Simulation summary

r²SCAN+U fit to orders gives RbMoTeF5 (P-1, no. 2) (transition: Néel) a mean-field Néel temperature by the fit to orders of 271 K, a Curie-Weiss temperature by the fit to orders of -259 K, a magnon bandwidth by the fit to orders of 31 meV and a magnon speed by the fit to orders of 17.7 km/s.
r²SCAN+U fit to orders, mean field gives ilmenite-type MnGeO3 (R-3) (transition: Néel) a mean-field Néel temperature by the fit to orders of 153 K.
r²SCAN+U+rVV10 fit to orders predicts that WCl4 (Fdd2, no. 43) (transition: Néel) has a mean-field Néel temperature by the fit to orders of 83 K, a Curie-Weiss temperature by the fit to orders of -99 K, a magnon bandwidth by the fit to orders of 22 meV and a magnon speed by the fit to orders of 9.4 km/s.
r²SCAN fit to orders gives Li3RuO4 (I-43m, no. 217) (transition: Néel) a mean-field Néel temperature by the fit to orders of 34 K, a Curie-Weiss temperature by the fit to orders of -107 K and a magnon bandwidth by the fit to orders of 8 meV. Measurements on Li3RuO4 (P2/c) find a highest magnon energy of 8.5 meV (at 5 K, by inelastic neutron scattering, on a powder).
r²SCAN+U fit to orders, mean field predicts that KFeAsO4 (R-3, no. 148) (transition: Néel) has a mean-field Néel temperature by the fit to orders of 100 K.
r²SCAN+U fit to orders gives RbKCoO3 (Ama2, no. 40) (transition: Néel) a mean-field Néel temperature by the fit to orders of 1241 K, a Curie-Weiss temperature by the fit to orders of -1285 K, a magnon bandwidth by the fit to orders of 126 meV and a magnon speed by the fit to orders of 55.4 km/s.
r²SCAN fit to orders, mean field gives VO (Pmmn, no. 59) a mean-field Néel temperature by the fit to orders of 1812 K.
r²SCAN+U fit to orders gives MnB2O4 (C2/c, no. 15) (transition: Néel) a mean-field Néel temperature by the fit to orders of 105 K, a Curie-Weiss temperature by the fit to orders of -120 K, a magnon bandwidth by the fit to orders of 11 meV and a magnon speed by the fit to orders of 3.4 km/s.
r²SCAN+rVV10 fit to orders, mean field gives CoRh2Se4 (Fd-3m, no. 227) (transition: Néel) a mean-field Néel temperature by the fit to orders of 506 K.
r²SCAN fit to orders, mean field gives NaFeO2 (Pna21) (transition: Néel) a mean-field Néel temperature by the fit to orders of 1671 K.
r²SCAN+U+rVV10 fit to orders, mean field predicts that MnBr2 (I-42d, no. 122) has a mean-field Néel temperature by the fit to orders of 159 K.
r²SCAN+U fit to orders gives NaNiF4 (Cmc21) (transition: Néel) a mean-field Néel temperature by the fit to orders of 279 K, a Curie-Weiss temperature by the fit to orders of -63 K, a magnon bandwidth by the fit to orders of 190 meV and a magnon speed by the fit to orders of 52.4 km/s.
r²SCAN+U fit to orders, mean field gives Ni7O8 (Fm-3m, no. 225) (transition: Néel) a mean-field Néel temperature by the fit to orders of 426 K.
r²SCAN+rVV10 fit to orders, mean field predicts that antifluorite K2ReBr6 (Fm-3m) (transition: Néel) has a mean-field Néel temperature by the fit to orders of 42 K.
r²SCAN fit to orders gives FeNbO4 (I41md) (transition: Néel) a mean-field Néel temperature by the fit to orders of 456 K, a Curie-Weiss temperature by the fit to orders of -630 K, a magnon bandwidth by the fit to orders of 50 meV and a magnon speed by the fit to orders of 15.0 km/s. Measurements on FeNbO4 (monoclinic, P2/c) find a Curie-Weiss temperature of -122 K (fit above 60 K, minor α-Fe2O3 impurity, Curie-Weiss fit).
r²SCAN+U fit to orders, mean field gives Tl2MnF6 (F-43m, no. 216) (transition: Néel) a mean-field Néel temperature by the fit to orders of 72 K.
r²SCAN+U fit to orders predicts that BiFeO3 (P4mm) (transition: Néel) has a mean-field Néel temperature by the fit to orders of 519 K, a Curie-Weiss temperature by the fit to orders of -632 K, a magnon bandwidth by the fit to orders of 55 meV and a magnon speed by the fit to orders of 21.9 km/s. Experimentally, BiFeO3 (R3c) has a highest magnon energy of 72.5 meV (at 5 K, by inelastic neutron scattering, on co-aligned single crystals).
r²SCAN+U fit to orders, mean field gives CsCoO2 (C2/c) (transition: Néel) a mean-field Néel temperature by the fit to orders of 1179 K.
r²SCAN+U fit to orders gives Tl2NiCoCl6 (P4/mmm, no. 123) (transition: Néel) a mean-field Néel temperature by the fit to orders of 383 K, a Curie-Weiss temperature by the fit to orders of -416 K, a magnon bandwidth by the fit to orders of 115 meV and a magnon speed by the fit to orders of 31.1 km/s.
r²SCAN+rVV10 fit to orders, mean field predicts that CoI2 (I-42d) has a mean-field Néel temperature by the fit to orders of 212 K.
r²SCAN fit to orders, mean field gives Ni2SnS4 (Cmmm, no. 65) (transition: Néel) a mean-field Néel temperature by the fit to orders of 1118 K.
r²SCAN+U fit to orders, mean field gives TlFeO2 (R-3c, no. 167) (transition: Néel) a mean-field Néel temperature by the fit to orders of 1227 K.
r²SCAN+U+rVV10 fit to orders gives Rb2NiCoCl6 (P4/mmm) (transition: Néel) a mean-field Néel temperature by the fit to orders of 410 K, a Curie-Weiss temperature by the fit to orders of -430 K, a magnon bandwidth by the fit to orders of 127 meV and a magnon speed by the fit to orders of 33.3 km/s.
r²SCAN+U fit to orders gives Fe2O(PO4) (I41md, no. 109) (transition: Néel) a mean-field Néel temperature by the fit to orders of 865 K, a Curie-Weiss temperature by the fit to orders of 503 K, a magnon bandwidth by the fit to orders of 221 meV and a magnon speed by the fit to orders of 7.5 km/s.